Computed values

β-brass (ZnCu) by DFT (PBEsol) (remark: without LO-TO splitting) => maximum zone-center phonon frequency (no LO-TO splitting) 211 1/cm
Gd2BaTe3 (space group No. 12) by DFT (r2SCAN) => net magnetization 0.00 Bohr magnetons per atom
ScGe2BiTe5 (space group No. 156), biaxially strained by -2% in the (0001) plane by r2SCAN+rVV10 => electron effective mass 0.46 mₑ
Fe2B (space group No. 140), biaxially strained by +2.4% in the (001) plane by DFT (PBEsol) => mean atomic volume 8.9 Å^3/atom; vs expt.: unstrained Fe2B (I4/mcm): volume 9.24 Å³/atom (diffraction)
Fe3B (space group No. 62), +0.5% [001] uniaxial strain by MACE-MPA-0 (machine-learned potential) => energy difference ΔE with respect to the unstrained lattice 0.164 meV atom⁻¹, uniaxial stress (tension positive) 1.096 GPa
TiSe3 (space group Cmcm), -1.2% biaxial strain in the (010) plane by rev-vdW-DF2 => DOS near E_F (about ±0.2 eV) 0.262 states/eV per atom, energy difference ΔE with respect to the unstrained lattice 2.662 meV atom⁻¹, average in-plane stress (tensile positive) -1.540 GPa
TiNb3Co8 (space group P3m1) by PET-OMat-S (machine-learned potential) (remark: without LO-TO splitting) => maximum zone-center phonon frequency (no LO-TO splitting) 358 1/cm
CdMg2S2Se (space group R3m) by r2SCAN-L => ΔH_f -1.27 eV atom⁻¹
CaLu2O4 (space group Fd-3m) by MACE-MPA-0+D3(BJ) (machine-learned potential) (remark: without LO-TO splitting) => maximum zone-center phonon frequency (no LO-TO splitting) 581 1/cm
Sb2AsSe2 (space group No. 12) by HSE06+D3(BJ) => calculated energy gap 0.28 eV
Al5CoFe4 (space group No. 123) by DFT-LDA => ΔH_f -0.46 eV atom⁻¹
AuNiRh2Mg4 (space group No. 166) by DFT (PBEsol) => ΔH_f -0.41 eV atom⁻¹
C6Cl2N2S4 (space group No. 14), at 2 GPa by rVV10 => mean atomic volume 15.1 Å^3/atom; vs expt.: C6Cl2N2S4 (P21/c) at ambient pressure: volume 16.90 Å³/atom (293 K, diffraction)
Cu3KRb2As2 (space group No. 166) by vdW-DF3-opt2 => mean atomic volume 25.8 Å^3/atom
PdCoS2 (space group No. 187) by DFT (PBEsol) => Debye temperature from elastic constants 358.8 K
Cu3Ni4Co (space group No. 35) by DFT (PBEsol) => a-axis lattice constant 4.937 Å, b 7.031 Å, c lattice constant 4.938 Å, calculated density 9.385 g cm⁻³, ⟨d_NN⟩ 2.434 Å
Cr3Au5 (space group Cmmm), -3% biaxial strain in the (001) plane by DFT (PBEsol) (remark: not the ground state) => mean atomic volume 15.9 Å^3/atom
TiMnSc2O6 (space group No. 146) by rigid-ion Morse (force field) => mean atomic volume 11.5 Å^3/atom
MgSiO3 (space group No. 14), biaxially strained by +2% in the (100) plane by DFT (r2SCAN) => longest Si bond length in the first coordination shell 1.675 Å, out-of-plane strain normal to (100) -0.943 %
ZrS2 (space group No. 186), biaxially strained by -0.5% in the (0001) plane by DSH => calculated energy gap 2.01 eV; vs expt.: unstrained ZrS2 (1T, P-3m1): band gap 1.68 eV
Zr2HfS6 (space group No. 162), with the lattice vectors of HfTi2S6 by GW (G0W0 from r2SCAN) => calculated minimum direct band gap 2.135 eV
CoLiCl3 (space group No. 36), FM by r2SCAN+rVV10 => net magnetization 0.60 Bohr magnetons per atom
PdRuCo2 (space group No. 11) by PET-OMat-S (machine-learned potential) => compression modulus 189 GPa
ordered Cs0.75Rb0.25Cl (space group No. 229) by PET-MAD-S 1.6 (machine-learned potential) => polycrystalline longitudinal sound velocity 2.996 km s⁻¹, v_t (polycrystal) 1.819 km s⁻¹, Debye temperature from elastic constants 183.9 K
ZrSiC2 (space group Pmm2) by MS2 => mean atomic volume 12.4 Å^3/atom
Pd5Pt2Co (space group No. 139), FM by BEEF-vdW => net magnetization 0.53 Bohr magnetons per atom
Au2Cs4AsP (space group No. 38), -0.8% [100] uniaxial strain by TASK => electron effective mass 0.44 mₑ
Pb3SnTe4 (space group C2/m), +0.5% biaxial strain in the (001) plane by hybrid DFT (HSE06) => calculated minimum direct band gap 0.921 eV
kesterite Cu2CdSnSe4 (space group I-4) by PBEsol+D3(BJ) => ΔH_f -0.19 eV atom⁻¹
InK3H2F4 (space group No. 12) by DFT (r2SCAN) (remark: doubtful) => electron effective mass 1.51 mₑ
In5N4P (space group No. 160), -1% [11-20] uniaxial strain by DFT (PBEsol) => DOS near E_F (about ±0.2 eV) 0.060 states/eV per atom, energy difference ΔE with respect to the unstrained lattice 0.719 meV atom⁻¹, uniaxial stress (tension positive) -1.276 GPa
Ni5Bi3In4 (space group P3m1) by PET-OMat-S (machine-learned potential) => mean atomic volume 20.8 Å^3/atom